r²SCAN run on silver(I) phosphate (Ag3PO4) (space group P-43n, no. 218) finished: cell volume per atom = 14 Å³ per atom [measured: volume = 13.68 Å³/atom (diffraction)]
MACE-MPA-0 (machine-learned potential) run on Hf2Ti2NbN5 (space group Cm, no. 8) finished: cell volume per atom = 11 Å³ per atom
SevenNet-l3i5 (machine-learned potential) run on Li4ZrS3O (space group Cmc21, no. 36) finished: frequency of the lowest Γ-point optical mode (negative values denote imaginary frequencies) = 71.37 1/cm
PBE+D3(BJ) run on InGaTe2 (space group R3m, no. 160) (remark: doubtful: the gap is so narrow that the bands may be crossed or inverted) finished: calculated bandgap energy = 0.1 eV